Computed values

The (110) surface of Sr2SnBiP2 in P4mm (12.6 Å film) was studied in PBE, where its surface energy equals 0.34 J m⁻².
the CN2NbTi2(001) surface in No. 71 (13.7 Å thick film) was studied in PBEsol, where its work function Φ equals 3.26 eV.
Within LDA, a freestanding sheet of r-boron nitride (thickness 1 layer) is found to have a cleavage energy of 0.16 J m⁻².
The (0001) surface of CaMg2Bi2 in P-3m1 (7.6 Å film) was studied in PBEsol, where its average distance from each atom to its closest neighbor equals 2.914 Å, its z_max − z_min of the slab's atomic positions equals 5.107 Å and its shortest nearest-neighbor distance equals 2.809 Å.
The (010) surface of BiSbSeTe2 in Cm (8.5 Å film) was studied in LAK, where its VBM depth below vacuum equals 4.76 eV.
gallium telluride (GaTe) in No. 160 was studied in HSE06@PBE, where its calculated direct gap E_g,dir equals 0.877 eV. When GaTe (P63/mmc) is measured, the smallest direct gap is 1.45 eV (film, optical transmission).
A sheet of 3R-MoTe2 in R3m (1 layer) was studied in rSCAN, where its VBM depth below vacuum equals 5.09 eV. Measurements on MoTe2 (P63/mmc) find an ionisation energy of 4.9 eV ((0001) face, photoemission).
Within r2SCAN, the Pb2S3Sn(010) surface in No. 71 (8.8 Å thick film) (remark: doubtful: it includes the strain energy of another functional's geometry) is found to have a surface energy of 0.28 J m⁻².
Al6AsSb5 in No. 157 was studied in PBE, where its calculated bandgap energy equals 0.94 eV.
Within HSE03, GeSnO4 in C2 is found to have a calculated bandgap energy of 3.89 eV.
the ordered In0.5Al0.5N(100) surface in No. 31 (8.2 Å thick film) was studied in LDA, where its VBM depth below vacuum equals 5.72 eV.
The V_N[0] defect in ordered Hf0.5Zr0.5N in No. 187 (supercell size: 36 atoms, reference: pure elements) was studied in LDA (remark: doubtful: it includes the strain energy of another functional's geometry), where its defect formation energy equals 4.69 eV.
Within PBEsol, AgBiTeCl2 in Cmcm is found to have a formation enthalpy of -0.52 eV per atom.
Within PBEsol, a sheet of 2H-TaS2 in P63/mmc (4 layers) is found to have a density of electronic states g(E) within roughly 0.2 eV on either side of the Fermi level of 0.733 states/eV per atom.
Within PBEsol, a (110)-cut slab of N3Sc2Y (approximately 9 Å thick, {100} in cubic notation) is found to have a lattice parameter a of 4.628 Å, a b lattice parameter of 13.78 Å, an average distance from each atom to its closest neighbor of 2.205 Å and a thickness excluding van der Waals radii of 7.130 Å.
The Sb_Te defect in a sheet of tungsten ditelluride (WTe2) (with 12.5% antimony and +1% equibiaxial strain in the sheet plane) was studied in HSE06 (remark: doubtful), where its electron affinity χ equals 4.71 eV.
A freestanding sheet of ordered W0.5Mo0.5SSe in No. 8 (2 monolayers) was studied in HSE06@PBE (remark: doubtful), where its VBM depth below vacuum equals 5.39 eV.
Within r2SCAN, ordered Hf0.5Ti0.5Se2 in No. 7 is found to have a lattice parameter a of 6.322 Å, a b lattice parameter of 6.517 Å and a lattice parameter c of 6.562 Å.
Within PBE, the (001) face of copper diphosphide (CuP2) in No. 14 (10.5 Å thick film) is found to have a work function Φ of 5.25 eV.
Within PBE+D3(BJ), the V_Si[0] defect (site 8 of 8) in C3GeSi8 in No. 156 (supercell size: 36 atoms, reference: pure elements) (remark: doubtful: it includes the strain energy of another functional's geometry) is found to have a defect formation energy of -0.22 eV.
CSi7 in No. 215 was studied in GFN1-xTB (tight binding), where its density of electronic states g(E) within roughly 0.4 eV on either side of the Fermi level equals 0.212 states/eV per atom, its G_VRH equals 51.78 GPa, its Hill Young's modulus E_H equals 133.6 GPa, its mixing energy relative to Si and C in the Fd-3m structure equals 172.5 meV atom⁻¹, its polycrystalline Poisson's ratio ν (Hill average) equals 0.290 and its empirically predicted hardness H_V equals 7.818 GPa.
Within revPBE+D3(BJ), the Sb_Te[0] defect in LiSbTe2 in No. 166 (28-atom supercell, -1% in-plane biaxial strain, (0001)-oriented in the ordered crystal's frame, pure-element reservoirs) (remark: doubtful: it includes the strain energy of another functional's geometry) is found to have a defect formation energy of 0.96 eV.
Within rev-vdW-DF2, a freestanding sheet of lead bromide (PbBr2) in No. 164 (thickness 1 layer) is found to have a VBM depth below vacuum of 7.19 eV.
The V_Nb[0] defect in NbSe4W in No. 59 (24-atom host supercell) was studied in r2SCAN+rVV10, where its density of electronic states g(E) within roughly 0.4 eV on either side of the Fermi level equals 0.527 states/eV per atom.
Within PBEsol, the (100) face of iron diboride (FeB2) in No. 62 (4.8 Å thick film) is found to have a surface energy of 3.06 J m⁻².
Within revPBE, the (100) face of titanium dioxide(B) (11.6 Å thick film) is found to have a VBM depth below vacuum of 7.34 eV. Measurements on TiO2 (phase not stated) find an ionisation energy of 7.3 eV.
Within WC, the (001) surface of WMo2 in Fmmm (6.7 Å film) (remark: doubtful: it includes the strain energy of another functional's geometry) is found to have a surface energy of 3.19 J m⁻².
Within r2SCAN, B2LuRh3 in No. 191 is found to have a volume of 12.9 Å³ per atom.
Ca4IBr7 in Cm was studied in HSE06@PBE, where its calculated bandgap energy equals 5.19 eV.
Within PBE, the (100) surface of orthorhombic NiGe in Pnma (5.4 Å film) is found to have a surface energy of 1.54 J m⁻².
Within PBE, a (11-20)-cut slab of lithium gallium selenide (LiGaSe2) (about 8 Å thick, orientation given in the ordered crystal's axes, with sulfur in place of the outermost selenium) is found to have a VBM depth below vacuum of 5.77 eV.
A neutral Ga vacancy in GaP in R-3m (28-atom cell) was studied in PBE, where its calculated largest E_g near the Fermi energy equals 0.303 eV and its calculated energy gap between occupied and unoccupied states equals 0.000 eV. In the lab, undoped GaP (F-43m) shows a band gap of 2.26 eV (300 K).